Q: What does GGA-PBEsol give for zinc blende Al<sub>0.67</sub>Sc<sub>0.33</sub>N doped with 8.33% Lu on the cation sites (stress-free, one quasi-random Al28Sc16Lu4N48 cell) (remark: not checked against measurements)?
A: The unit-cell edge length a is 4.590 Å.

Task: estimate the r²SCAN result for wurtzite Al0.67Sc0.33N with Ga on 8.33% of the cation sites ((0001) film at +2% biaxial strain, one quasi-random Al28Sc16Ga4N48 cell) (remark: not checked against measurements).
Answer: unit-cell edge length a 3.334 Å and lattice constant c 4.908 Å

Q: What does r2SCAN+rVV10 give for rutile TiO2 with 1 Al for Ti and 1 F for O in 8 formula units (lowest arrangement found, (001) film at +2% biaxial strain, space group Cm, the ideal rutile cell's axes a ≤ b) (remark: not checked against measurements)?
A: The unit-cell edge length a is 4.662 Å, the lattice constant b is 4.662 Å, the lattice parameter c is 2.909 Å, the V/f.u. is 31.62 Å³ and the greatest deviation of any interaxial angle from 90° is 0.9 degrees.

Q: What does GGA-PBEsol give for wurtzite AlN with Zn on 12.5% of the cation sites and Sn on 12.5% of the cation sites (stress-free, one quasi-random Al36Zn6Sn6N48 cell) (remark: not checked against measurements)?
A: The unit-cell edge length a is 3.177 Å and the lattice constant c is 5.106 Å.

Q: What does HSE06 give for Pca2₁ HfO<sub>2</sub> with 6.25% Gd on cation sites, compensated by vacancies on 1.56% of O sites (stress-free, one quasi-random Hf30Gd2O63 cell) (remark: not checked against measurements)?
A: The unit-cell edge length a is 5.266 Å, the b is 5.054 Å and the lattice constant c is 5.095 Å.

Task: estimate the r2SCAN+rVV10 result for LaLuO<sub>3</sub> (perovskite) (stress-free, space group Pnma, pseudocubic axes a ≤ b ≤ c).
Answer: unit-cell edge length a 4.150 Å, lattice constant b 4.151 Å, lattice parameter c 4.151 Å and V/f.u. 71.48 Å³

Q: What does r²SCAN give for rocksalt LuS?
A: The lattice parameter along the a axis is 5.361 Å.
When it is measured, a = 5.355 Å (NaCl type, 298 K).

Task: estimate the r2SCAN+rVV10 result for wurtzite AlN with Lu on 25% of the cation sites (stress-free, one quasi-random Al36Lu12N48 cell) (remark: not checked against measurements).
Answer: unit-cell edge length a 3.259 Å and lattice constant c 5.076 Å

Q: What does r²SCAN give for layered hexagonal (held flat) ZnO with Be on 33.3% of the cation sites (stress-free, one quasi-random Zn32Be16O48 cell) (remark: not checked against measurements)?
A: The unit-cell edge length a is 3.145 Å and the lattice constant c is 4.771 Å.

Task: estimate the r²SCAN result for half-Heusler MgAuSn.
Answer: lattice parameter along the a axis 6.4395 Å
Measurements on it find a = 6.41 Å (diffraction).

Q: What does GGA-PBEsol give for polar orthorhombic (Pca21) HfO2 with Sr on 3.12% of the cation sites and compensating vacancies on 1.56% of the O sites ((111) film at 0% biaxial strain, one quasi-random Hf31SrO63 cell) (remark: not checked against measurements)?
A: The unit-cell edge length a is 5.240 Å, the b is 5.024 Å and the lattice constant c is 5.065 Å.

Task: estimate the GGA-PBEsol result for a TiO<sub>2</sub>/SnO<sub>2</sub> superlattice (rutile phase, (110) stacking) (1 and 1 cation planes in turn, stress-free, space group Pm, the ideal rutile cell's axes a ≤ b) (remark: not checked against measurements).
Answer: unit-cell edge length a 4.714 Å, lattice constant b 4.714 Å, lattice parameter c 3.080 Å, V/f.u. 34.22 Å³ and greatest deviation of any interaxial angle from 90° 1.1 degrees

Task: estimate the GGA-PBEsol result for yttrium-doped wurtzite GaN (33.3% of cation sites) ((0001) film at -2% biaxial strain, one quasi-random Ga32Y16N48 cell) (remark: not checked against measurements).
Answer: unit-cell edge length a 3.329 Å and lattice constant c 5.411 Å

Q: What does r2SCAN+rVV10 give for lanthanum-doped wurtzite GaN (33.3% of cation sites) ((0001) film at -1% biaxial strain, one quasi-random Ga32La16N48 cell) (remark: not checked against measurements)?
A: The unit-cell edge length a is 3.397 Å and the lattice constant c is 5.572 Å.

Task: estimate the LDA result for oxygen-deficient Er-doped rutile TiO<sub>2</sub> (2 Ti-site Er and 1 O vacancy in 8 f.u.) (lowest arrangement found, stress-free, space group Imm2, the ideal rutile cell's axes a ≤ b) (remark: not checked against measurements).
Answer: unit-cell edge length a 4.682 Å, lattice constant b 4.682 Å, lattice parameter c 3.093 Å, V/f.u. 33.76 Å³ and greatest deviation of any interaxial angle from 90° 5.3 degrees

Task: estimate the GGA-PBEsol result for wurtzite Al<sub>0.67</sub>Sc<sub>0.33</sub>N with Ca on 6.25% of the cation sites and compensating vacancies on 2.08% of the N sites (stress-free, one quasi-random Al29Sc16Ca3N47 cell) (remark: not checked against measurements).
Answer: unit-cell edge length a 3.323 Å and lattice constant c 4.945 Å

Q: What does r²SCAN give for C15 ZrW<sub>2</sub>?
A: The lattice parameter along the a axis is 7.630 Å.
As measured, it has a = 7.621 Å (C15).

Q: What does LDA give for Pca2₁ Hf<sub>0.5</sub>Zr<sub>0.5</sub>O<sub>2</sub> with 6.25% Sr on cation sites, compensated by vacancies on 3.12% of O sites ((111) film at +2% biaxial strain, one quasi-random Hf15Zr15Sr2O62 cell) (remark: not checked against measurements)?
A: The unit-cell edge length a is 5.245 Å, the b is 5.046 Å and the lattice constant c is 5.095 Å.

Q: What does GGA-PBEsol give for Pca2₁ ZrO<sub>2</sub> with 6.25% Co on cation sites, compensated by vacancies on 3.12% of O sites (stress-free, one quasi-random Zr30Co2O62 cell) (remark: not checked against measurements)?
A: The unit-cell edge length a is 5.240 Å, the b is 5.045 Å and the lattice constant c is 5.089 Å.

Q: What does LDA give for anatase TiO2 with 2 Sc for Ti and 1 Mo for Ti in 8 formula units (lowest arrangement found, stress-free, space group Cm, the ideal anatase cell's axes a ≤ b) (remark: not checked against measurements)?
A: The unit-cell edge length a is 3.781 Å, the lattice constant b is 3.789 Å, the lattice parameter c is 9.730 Å, the V/f.u. is 34.85 Å³ and the greatest deviation of any interaxial angle from 90° is 0.2 degrees.

Q: What does r²SCAN give for wurtzite Al0.67Sc0.33N with Ge on 6.25% of the cation sites and compensating vacancies on 2.08% of the cation sites (stress-free, one quasi-random Al28Sc16Ge3N48 cell) (remark: not checked against measurements)?
A: The unit-cell edge length a is 3.271 Å and the lattice constant c is 5.019 Å.

Task: estimate the LDA result for rocksalt-structured GaN with 12.5% of its cation sites taken by Zn and 4.17% by Mo (stress-free, one quasi-random Ga40Zn6Mo2N48 cell) (remark: not checked against measurements).
Answer: unit-cell edge length a 4.209 Å

Q: What does r²SCAN give for TaB2 (P6/mmm)?
A: The lattice parameter along the a axis is 3.094 Å and the lattice parameter c is 3.309 Å.
When it is measured, a = 3.098, c = 3.227 Å.

Task: estimate the r²SCAN result for gallium-doped wurtzite Al<sub>0.75</sub>Sc<sub>0.25</sub>N (8.33% of cation sites) (stress-free, one quasi-random Al32Sc12Ga4N48 cell).
Answer: unit-cell edge length a 3.227 Å and lattice constant c 5.039 Å

Q: What does r²SCAN give for cation-deficient rocksalt Al<sub>0.75</sub>Sc<sub>0.25</sub>N with 18.8% Si and 6.25% compensating vacancies on the cation sublattice (stress-free, one quasi-random Al24Sc12Si9N48 cell) (remark: not checked against measurements)?
A: The unit-cell edge length a is 4.167 Å.

Task: estimate the r2SCAN+rVV10 result for La-doped wurtzite Zn<sub>0.67</sub>Mg<sub>0.33</sub>O with La on 12.5% of cation sites and charge-compensating vacancies on 6.25% of cation sites (stress-free, one quasi-random Zn23Mg16La6O48 cell) (remark: not checked against measurements).
Answer: unit-cell edge length a 3.324 Å and lattice constant c 5.135 Å

Task: estimate the GGA-PBEsol result for polar orthorhombic (Pca21) ZrO2 with Y on 6.25% of the cation sites and compensating vacancies on 1.56% of the O sites ((001) film at -1% biaxial strain, one quasi-random Zr30Y2O63 cell) (remark: not checked against measurements).
Answer: unit-cell edge length a 5.213 Å, b 5.015 Å and lattice constant c 5.134 Å

Q: What does LDA give for BaTiO<sub>3</sub> (perovskite) ((110) film clamped to the lattice of SrRuO3, space group Amm2, pseudocubic axes a ≤ b) (remark: not checked against measurements)?
A: The unit-cell edge length a is 3.934 Å, the lattice constant b is 3.934 Å, the lattice parameter c is 3.864 Å, the V/f.u. is 59.77 Å³, the mean angle subtended at a shared anion by adjacent octahedral cations is 174.9 degrees and the greatest deviation of any interaxial angle from 90° is 2.0 degrees.

Task: estimate the r²SCAN result for Pca2₁ ZrO<sub>2</sub> with 3.12% Mg on cation sites, compensated by vacancies on 1.56% of O sites ((001) film at +3% biaxial strain, one quasi-random Zr31MgO63 cell) (remark: not checked against measurements).
Answer: unit-cell edge length a 5.435 Å, b 5.222 Å and lattice constant c 5.036 Å

Task: estimate the LDA result for a (100) superlattice of rutile TiO2 and SiO2 (3 and 3 cation planes in turn, stress-free, space group P2/m, the ideal rutile cell's axes) (remark: not checked against measurements).
Answer: unit-cell edge length a 4.424 Å, lattice constant b 4.310 Å, lattice parameter c 2.789 Å, V/f.u. 26.59 Å³ and greatest deviation of any interaxial angle from 90° 0.2 degrees

Q: What does r²SCAN give for scandium-doped wurtzite GaN (25% of cation sites) (stress-free, one quasi-random Ga36Sc12N48 cell)?
A: The unit-cell edge length a is 3.273 Å and the lattice constant c is 5.206 Å.

Task: estimate the LDA result for Al<sub>0.75</sub>Sc<sub>0.25</sub>N in the flat-layer P6_3/mmc-type hexagonal structure (planarity imposed), with Zn on 2.08% and Si on 2.08% of cation sites (stress-free, one quasi-random Al34Sc12SiZnN48 cell) (remark: not checked against measurements).
Answer: unit-cell edge length a 3.374 Å and lattice constant c 4.203 Å